Calculated properties

Crystal, Space group, System, Functional, Remark, Result, experiment
Ti2ZnSn, I4/mmm, "(100) surface, 6.0 Å film", GGA-PBEsol, -, calculated band gap 0.00 eV, -
NaTbS2, R-3m, -, r²SCAN, -, calculated band gap 1.28 eV, -
Ba2As, I4/mmm, -, GGA-PBEsol, -, volume 35.7 Å³ per atom, volume = 38.07 Å³/atom (diffraction)
GaAl2PSb2, Cm, "Te_P, 1 in 6", HSE, doubtful: it includes the strain energy of another functional's geometry, substitution energy 1.26 eV, -